Within PBEsol, InBi (P4/nmm) is found to have a volume of 29.2 Å³/atom. When it is measured, the volume is 29.88 Å³/atom (diffraction).
Cs2NaScH6 (Fm-3m) was studied in PBEsol, where its mean electron mass equals 0.84 m_e.
BaSb$_2$AlGaO$_7$ (R3) was studied in LDA (remark: doubtful: it includes the strain energy of another functional's geometry), where its energy of mixing from BaSb2Al2O7 and BaSb2Ga2O7 in the R32 structure equals 0.294 meV/atom.
Within r²SCAN, ordered SrMg$_{0.5}$Zn$_{0.5}$(110) surface (P4/mmm) (11.0 Å slab) (remark: doubtful) is found to have a density of states within about 0.2 eV of the Fermi level of 0.938 states/eV per atom.